Computed values

When undoped InS (orthorhombic, Pnnm) is measured, the band gap is 2.11 eV (single crystal, 10 K, optical absorption). DD-r2SCANH predicts that the Mn_In defect in InS [Pnnm, orthorhombic] (site fraction 1/16) has a theoretical widest gap near the Fermi level of 1.052 eV, a theoretical gap between filled and empty levels of 0.903 eV, a net spin moment of the cell of 4 μB and a largest spin moment on one atom of 4.246 μB.

GGA-PBEsol gives the Nb_i[0] defect in NbAlLu2O7 [Cm, monoclinic] (33 atoms per supercell) a theoretical widest gap near the Fermi level of 2.633 eV and a theoretical gap between filled and empty levels of 0.322 eV.

HSE predicts that the Sb_Te defect in ordered WSe1.5Te0.5 [Pmm2, orthorhombic] (site fraction 1/4) has a theoretical widest gap near the Fermi level of 0.888 eV and a theoretical gap between filled and empty levels of 0.000 eV.

M05-2X gives ordered MoS0.5Se1.5 [Pmm2, orthorhombic] a theoretical widest gap near the Fermi level of 3.322 eV and a theoretical gap between filled and empty levels of 3.322 eV.

r2SCAN+SOC gives the Cd_Ca defect in Tl2CaO4 [Cmcm, orthorhombic] (site fraction 1/6) a theoretical widest gap near the Fermi level of 0.242 eV and a theoretical gap between filled and empty levels of 0.242 eV.

RS-DDH predicts that the P_Se defect (next to 4 Zn) in ZnMgSSe [Cm, monoclinic] (11.1% P substitution) has a theoretical widest gap near the Fermi level of 2.298 eV and a largest spin moment on one atom of 0.274 μB.

GGA-PBEsol gives a neutral S vacancy (6-fold site) in a sheet of Sb2STe2 (40-atom cell) a theoretical widest gap near the Fermi level of 0.282 eV and a theoretical gap between filled and empty levels of 0.282 eV.

HSE predicts that the As_Se defect (site 2 of 3) in a sheet of ordered MoSe1.5Te0.5 (site fraction 1/18) has a theoretical widest gap near the Fermi level of 1.583 eV and a theoretical gap between filled and empty levels of 0.000 eV.

HSE gives the V_Ga[0] defect (site 5 of 5) in AlGa5InSb7 [Cm, monoclinic] (28 atoms per supercell) a theoretical widest gap near the Fermi level of 0.273 eV and a theoretical gap between filled and empty levels of 0.000 eV.

GW (G0W0@r2SCAN) gives the V_Te[0] defect in ordered ZnSe0.75Te0.25 [Pmm2, orthorhombic] (32 atoms per supercell) a theoretical widest gap near the Fermi level of 2.614 eV and a theoretical gap between filled and empty levels of 2.614 eV.

r²SCAN predicts that P substituting for O in a sheet of HPbOI (16.7% P) (remark: doubtful) has a theoretical widest gap near the Fermi level of 1.531 eV.

HSE predicts that P substituting for S (site 3 of 4) in Ti2Sn2S5Se3 [Cm] (1 in 10) has a theoretical widest gap near the Fermi level of 0.202 eV and a theoretical gap between filled and empty levels of 0.000 eV.

HSE predicts that the Mg_Na defect in Na2CS3 [C2/c, monoclinic] (site fraction 1/12) has a theoretical widest gap near the Fermi level of 2.105 eV and a theoretical gap between filled and empty levels of 0.000 eV.

HSE gives the As_Sb defect in Ca3NSb [P6_3/mmc, hexagonal] (site fraction 1/6) a theoretical widest gap near the Fermi level of 1.252 eV and a theoretical gap between filled and empty levels of 1.252 eV.

DD-RSH-CAM gives the Li_i[0] defect in BSeS [P-1, triclinic] (36 atoms per supercell) a theoretical widest gap near the Fermi level of 2.200 eV, a theoretical gap between filled and empty levels of 2.200 eV, a net spin moment of the cell of 1 μB and a largest spin moment on one atom of 0.214 μB.

As measured, undoped La2O3 (P-3m1) has a band gap of 5.34 eV (optical spectra). MN15 gives the S_O defect in La2O3 [R-3c, rhombohedral] (site fraction 1/18) a theoretical widest gap near the Fermi level of 5.891 eV and a theoretical gap between filled and empty levels of 5.891 eV.

HSE gives the As_P defect in RbPS3 [Immm, orthorhombic] (site fraction 1/8) a theoretical widest gap near the Fermi level of 2.655 eV and a theoretical gap between filled and empty levels of 2.655 eV.

HSE12 gives Sn substituting for Cr in Cr2Si2O7 [C2/m] (1 in 6) (remark: not the ground state) a theoretical widest gap near the Fermi level of 1.925 eV, a theoretical gap between filled and empty levels of 1.606 eV, a net spin moment of the cell of 14 μB and a largest spin moment on one atom of 2.889 μB.

When undoped InSe (P-6m2) is measured, the band gap is 1.31 eV (4 K, near-band-edge photoluminescence peak). HSE06+D3(BJ) gives Al substituting for In (site 2 of 2) in epsilon-InSe [P-6m2] (1 in 16) a theoretical widest gap near the Fermi level of 1.239 eV and a theoretical gap between filled and empty levels of 1.239 eV.

Experimentally, undoped MgO (NaCl type, Fm-3m) has a band gap of 8.0 eV. PBE0 gives the Co_Mg defect in MgO (site fraction 1/27) (remark: doubtful) a theoretical widest gap near the Fermi level of 4.391 eV.

HSE gives Be substituting for Cu in stannite Cu2CdSiTe4 [I-42m] (1 in 8) a theoretical widest gap near the Fermi level of 1.185 eV and a theoretical gap between filled and empty levels of 0.000 eV.

sX-LDA gives the P_In defect in wolframite-type VInO4 (site fraction 1/4) (remark: doubtful) a theoretical widest gap near the Fermi level of 2.564 eV.

LAK predicts that a neutral Al-on-Ga antisite (site 2 of 3) in YGa6AlN8 [P-42m] (32-atom cell) has a theoretical widest gap near the Fermi level of 2.631 eV and a theoretical gap between filled and empty levels of 2.631 eV.

r²SCAN predicts that the Sr_Ba defect (7-fold site) in orthorhombic Ba2SiO4 [Pnma, orthorhombic] (site fraction 1/8) has a theoretical widest gap near the Fermi level of 5.429 eV and a theoretical gap between filled and empty levels of 5.429 eV.